Simulation summary

Crystal & Symmetry & Case & Functional & Cell volume per atom [A^3/atom] & lab value \\
\hline
NiPdSi2 & #11 & - & PET-OMat-S (machine-learned potential) & 13.6 & - \\
HfTiCO & #160 & - & SevenNet-l3i5 (machine-learned potential) & 11.5 & - \\
InBSb2 & R3m & at 3 GPa & r²SCAN & 25.0 & - \\
AlB3As4 & #44 & - & PBE+D3(BJ) & 19.3 & - \\
CuO & #225 & under 12 GPa & PBEsol & 8.6 & CuO (C2/c) at ambient pressure: volume 9.85 Å³/atom (diffraction) \\
Ru3Re & #194 & (10-10)-plane biaxial strain: +0.75% & PET-OMAD-S (machine-learned potential) & 13.7 & - \\
NbZrPb2O6 & #123 & +2.4% axial strain in the [100] direction & PET-OMAD-S (machine-learned potential) & 13.8 & - \\
NiCoSi4 & #166 & - & SevenNet-0 (machine-learned potential) & 13.1 & - \\
SnTi2ZrTe8 & #12 & -1.5% axial strain in the [010] direction & PBE+D3(BJ) & 27.9 & - \\
AlGaScLuO6 & #8 & - & MACE-MPA-0 (machine-learned potential) & 11.4 & - \\
In6Se7 & #11 & - & PBE & 27.2 & In6Se7 (P21): volume 25.55 Å³/atom (diffraction) \\
V2MgO6 & #12 & - & vdW-DF & 13.8 & volume 11.28 Å³/atom (diffraction) \\
Sb3GaO4S2 & #38 & under 8 GPa & PBEsol & 14.0 & - \\
GeO2 & I-4m2 & -1% biaxial strain in the (100) plane & PET-MAD-S 1.6 (machine-learned potential) & 16.8 & unstrained GeO2 (P42/mnm): volume 9.26 Å³/atom (diffraction) \\
ordered Sn1.5Si0.5C & #156 & under 8 GPa & rVV10 & 17.7 & - \\
CuCs2F4 & #139 & - & LDA & 17.1 & - \\
ordered HgS0.25Se0.75 & #6 & - & PBE & 29.9 & - \\
Cu4HfS4 & I-42m & - & PET-OMAD-S (machine-learned potential) & 17.6 & - \\
RuSi & #216 & - & r²SCAN & 18.5 & - \\
GaIn6P7 & #160 & - & GFN1-xTB (tight binding) & 25.9 & - \\
ordered W0.5Mo0.5O3 & #74 & (100)-plane biaxial strain: +1% & PBEsol & 14.2 & - \\
ZrNbTaHfO8 & #35 & +3% axial strain in the [100] direction & PET-OMat-S (machine-learned potential) & 12.9 & - \\
HfNbW2Mo4 & P4/mmm & - & r²SCAN & 16.5 & - \\
SiTeO4 & #65 & under 10 GPa & PET-OMAD-S+D3(BJ) (machine-learned potential) & 10.5 & - \\
TaTiBa2O6 & #123 & (001)-plane biaxial strain: -0.75% & MACE-MPA-0 (machine-learned potential) & 13.7 & - \\
ordered CdSe0.5S0.5 & #186 & - & SevenNet-0 (machine-learned potential) & 28.1 & - \\
Al4Ni2CoCu & #47 & +1% axial strain in the [010] direction & PET-OMat-S (machine-learned potential) & 12.2 & - \\
ordered NbS1.5Se0.5 & #156 & - & GFN1-xTB (tight binding) & 16.5 & - \\
ZrNbSr2O6 & #123 & under 2 GPa & PET-MAD-S 1.6 (machine-learned potential) & 13.6 & - \\
MoW2Se9 & #65 & - & PET-OMAD-S (machine-learned potential) & 31.4 & - \\
HgZnCd2Mg2Te6 & #1 & - & r²SCAN & 33.6 & - \\
Ni3Pt2Co & #8 & (100)-plane biaxial strain: +1.6% & EAM (force field) & 12.0 & - \\